Simulation summary

tungsten molybdenum oxide W2MoO9 (Cmmm) / PBE / calculated E_g (direct) 1.016 eV
SnBiSbS4, 2D form / LDA / calculated E_g (direct) 0.794 eV
In4Al2As3Sb3 (Cm) / r²SCAN / calculated E_g (direct) 0.175 eV
Cu2InGaO4 (P2/m), -3% uniaxial strain along [100] / PBE / calculated E_g (direct) 0.735 eV
Ba3ZrTi2O9 (Pmm2), +2.4% biaxial strain in the (001) plane / LDA / calculated E_g (direct) 2.340 eV
tantalum oxide Ta2O5 (Pbam) / mBJ / calculated E_g (direct) 4.263 eV [measured: Ta2O5 (Amm2): band gap 4.0 eV (powder, diffuse reflectance)]
scandium tantalum chloride ScTaCl8 (P2) / HSE06 / calculated E_g (direct) 3.240 eV
SnSiO4 (F-43m) / HSE06@PBE / calculated E_g (direct) 4.696 eV
In4Ga4SSe7 (P3m1) / HSE06@PBE / calculated E_g (direct) 1.188 eV
hafnium sulfide HfS2 (Pa-3) / PBE / calculated E_g (direct) 0.659 eV
BiSb3Se2Te4, 2D form / HSE06@PBE / calculated E_g (direct) 1.343 eV
Ge3SiO8 (R-3), biaxial ε_∥ = +2.4%, (0001) plane / GLLB-SC / calculated E_g (direct) 2.883 eV